DFT results

Within PBEsol, tetragonal CdAg [P4/nmm, #129] (at the lattice parameters of AuAg) is found to have a basal-plane resistivity due to electron-phonon scattering at room temperature of 2.848 uOhm cm, an e-ph resistivity at room temperature (I ∥ c) of 3.045 uOhm cm, an electron-phonon interaction constant lambda of 0.207 and an electron mean free path (EMFP) at room temperature of 31.43 nm. Experiment gives unstrained CdAg (Pm-3m) a resistivity of 6.6 μΩ cm (298 K).

hexagonal BaCuP [P6_3/mmc, #194] was studied in PBEsol (remark: doubtful), where its basal-plane resistivity due to electron-phonon scattering at room temperature equals 38.60 uOhm cm, its e-ph resistivity at room temperature (I ∥ c) equals 91.92 uOhm cm, its electron-phonon interaction constant lambda equals 0.175 and its electron mean free path (EMFP) at room temperature equals 12.18 nm.

Hf2TiN2 [R-3m] (on the lattice of Hf2ZrN2) was studied in r²SCAN, where its basal-plane resistivity due to electron-phonon scattering at room temperature equals 115.1 uOhm cm, its e-ph resistivity at room temperature (I ∥ c) equals 63.00 uOhm cm, its electron-phonon interaction constant lambda equals 0.573 and its electron mean free path (EMFP) at room temperature equals 3.021 nm.

Within r²SCAN, trigonal AgSb2 [P-3m1, #164] is found to have a basal-plane resistivity due to electron-phonon scattering at room temperature of 14.74 uOhm cm, an e-ph resistivity at room temperature (I ∥ c) of 17.52 uOhm cm, an electron-phonon interaction constant lambda of 0.661 and an electron mean free path (EMFP) at room temperature of 7.797 nm.

trigonal La2C [P-3m1, #164] (at the lattice parameters of Y2C) was studied in PBEsol, where its basal-plane resistivity due to electron-phonon scattering at room temperature equals 64.87 uOhm cm, its e-ph resistivity at room temperature (I ∥ c) equals 49.70 uOhm cm, its electron-phonon interaction constant lambda equals 0.493 and its electron mean free path (EMFP) at room temperature equals 4.298 nm.

Within PBEsol, hexagonal LuAgSn [P6_3mc, #186] (at the lattice parameters of ScAgSn) is found to have a basal-plane resistivity due to electron-phonon scattering at room temperature of 14.80 uOhm cm, an e-ph resistivity at room temperature (I ∥ c) of 41.74 uOhm cm, an electron-phonon interaction constant lambda of 0.099 and an electron mean free path (EMFP) at room temperature of 25.44 nm.

Within r²SCAN, TiTa2 [I4/mmm] (on the lattice of TiV2) (remark: doubtful) is found to have a basal-plane resistivity due to electron-phonon scattering at room temperature of 37.11 uOhm cm, an e-ph resistivity at room temperature (I ∥ c) of 52.65 uOhm cm, an electron-phonon interaction constant lambda of 2.550 and an electron mean free path (EMFP) at room temperature of 1.085 nm.

rhombohedral BaLuTe2 [R-3m, #166] (at the lattice parameters of BaLaTe2) was studied in PBEsol, where its basal-plane resistivity due to electron-phonon scattering at room temperature equals 34.07 uOhm cm, its e-ph resistivity at room temperature (I ∥ c) equals 44.10 uOhm cm, its electron-phonon interaction constant lambda equals 0.345 and its electron mean free path (EMFP) at room temperature equals 6.507 nm.

Within PBEsol, AlB2-type MgB2 [P6/mmm, #191] (remark: doubtful) is found to have a basal-plane resistivity due to electron-phonon scattering at room temperature of 5.907 uOhm cm, an e-ph resistivity at room temperature (I ∥ c) of 5.588 uOhm cm and an electron-phonon interaction constant lambda of 0.593. Experimentally, it has a resistivity of 8 μΩ cm (AlB2 type, 273 K), a resistivity of 14.4 μΩ cm (polycrystal, 300 K, fully dense, minor MgO, four-probe) and an electron–phonon coupling constant of 0.89 (polycrystal, 87.7% dense, by McMillan's formula, McMillan formula with Tc = 39 K).

Within r²SCAN, CaAl2Cu4 [I4/mmm] is found to have a basal-plane resistivity due to electron-phonon scattering at room temperature of 8.482 uOhm cm, an e-ph resistivity at room temperature (I ∥ c) of 12.28 uOhm cm, an electron-phonon interaction constant lambda of 0.273 and an electron mean free path (EMFP) at room temperature of 13.77 nm.

Within r²SCAN, tetragonal Au2InSn3 [P-4m2, #115] is found to have a basal-plane resistivity due to electron-phonon scattering at room temperature of 21.89 uOhm cm, an e-ph resistivity at room temperature (I ∥ c) of 19.91 uOhm cm, an electron-phonon interaction constant lambda of 0.647 and an electron mean free path (EMFP) at room temperature of 6.819 nm.

tetragonal LaRhGe [P4/nmm, #129] was studied in r²SCAN (remark: doubtful), where its basal-plane resistivity due to electron-phonon scattering at room temperature equals 69.09 uOhm cm, its e-ph resistivity at room temperature (I ∥ c) equals 89.73 uOhm cm, its electron-phonon interaction constant lambda equals 0.296 and its electron mean free path (EMFP) at room temperature equals 6.527 nm.

Within r²SCAN, rhombohedral VMo2N3 [R32, #155] is found to have a basal-plane resistivity due to electron-phonon scattering at room temperature of 17.40 uOhm cm, an e-ph resistivity at room temperature (I ∥ c) of 12.88 uOhm cm, an electron-phonon interaction constant lambda of 0.636 and an electron mean free path (EMFP) at room temperature of 4.829 nm.

Within r²SCAN, hexagonal Ti2PtAuIn2 [P-6m2, #187] is found to have a basal-plane resistivity due to electron-phonon scattering at room temperature of 77.59 uOhm cm, an e-ph resistivity at room temperature (I ∥ c) of 18.11 uOhm cm, an electron-phonon interaction constant lambda of 0.571 and an electron mean free path (EMFP) at room temperature of 3.066 nm.

Ta3W2 [I4/mmm] was studied in PBEsol, where its basal-plane resistivity due to electron-phonon scattering at room temperature equals 7.753 uOhm cm, its e-ph resistivity at room temperature (I ∥ c) equals 11.72 uOhm cm, its electron-phonon interaction constant lambda equals 0.488 and its electron mean free path (EMFP) at room temperature equals 8.460 nm. In experiments on Ta0.6W0.4 (alloy, Im-3m), the resistivity is 31 μΩ cm (polycrystal, powder metallurgy, read from smoothed curve).

hexagonal Ti4GaN2S [P-6m2, #187] (at the lattice parameters of Ti4GaC2S) was studied in PBEsol, where its basal-plane resistivity due to electron-phonon scattering at room temperature equals 25.29 uOhm cm, its e-ph resistivity at room temperature (I ∥ c) equals 65.92 uOhm cm, its electron-phonon interaction constant lambda equals 0.410 and its electron mean free path (EMFP) at room temperature equals 4.658 nm.

Within r²SCAN, HfRh4Zn2Ga [P4/mmm] is found to have a basal-plane resistivity due to electron-phonon scattering at room temperature of 8.094 uOhm cm, an e-ph resistivity at room temperature (I ∥ c) of 7.162 uOhm cm, an electron-phonon interaction constant lambda of 0.090 and an electron mean free path (EMFP) at room temperature of 34.38 nm.

Within PBEsol, BaZn2GaGe [I-4m2] (on the lattice of BaAu2GaGe) is found to have a basal-plane resistivity due to electron-phonon scattering at room temperature of 37.38 uOhm cm, an e-ph resistivity at room temperature (I ∥ c) of 44.66 uOhm cm, an electron-phonon interaction constant lambda of 0.616 and an electron mean free path (EMFP) at room temperature of 4.761 nm.

Within r²SCAN, tetragonal Y4Rh3Pd [P4/mmm, #123] is found to have a basal-plane resistivity due to electron-phonon scattering at room temperature of 10.07 uOhm cm, an e-ph resistivity at room temperature (I ∥ c) of 7.626 uOhm cm, an electron-phonon interaction constant lambda of 0.159 and an electron mean free path (EMFP) at room temperature of 17.89 nm.

trigonal WV3N4 [P3m1, #156] was studied in PBEsol (remark: doubtful), where its basal-plane resistivity due to electron-phonon scattering at room temperature equals 91.71 uOhm cm and its electron mean free path (EMFP) at room temperature equals 1.732 nm.

LaScPS [R3m] (on the lattice of LaYPS) was studied in r²SCAN, where its basal-plane resistivity due to electron-phonon scattering at room temperature equals 25.52 uOhm cm, its e-ph resistivity at room temperature (I ∥ c) equals 26.99 uOhm cm, its electron-phonon interaction constant lambda equals 0.322 and its electron mean free path (EMFP) at room temperature equals 7.242 nm.

trigonal PdNiAgIn2 [P3m1, #156] (12 GPa) was studied in PBEsol, where its basal-plane resistivity due to electron-phonon scattering at room temperature equals 7.074 uOhm cm, its e-ph resistivity at room temperature (I ∥ c) equals 13.19 uOhm cm, its electron-phonon interaction constant lambda equals 0.329 and its electron mean free path (EMFP) at room temperature equals 11.62 nm.

Within r²SCAN, tetragonal ZnZr3Ti2 [P4/mmm, #123] (remark: doubtful) is found to have a basal-plane resistivity due to electron-phonon scattering at room temperature of 112.2 uOhm cm, an e-ph resistivity at room temperature (I ∥ c) of 239.5 uOhm cm, an electron-phonon interaction constant lambda of 1.944 and an electron mean free path (EMFP) at room temperature of 0.990 nm.

tetragonal MoPt3 [P4/mmm, #123] was studied in PBEsol (remark: doubtful), where its basal-plane resistivity due to electron-phonon scattering at room temperature equals 7.133 uOhm cm, its e-ph resistivity at room temperature (I ∥ c) equals 16.57 uOhm cm, its electron-phonon interaction constant lambda equals 0.370 and its electron mean free path (EMFP) at room temperature equals 8.957 nm.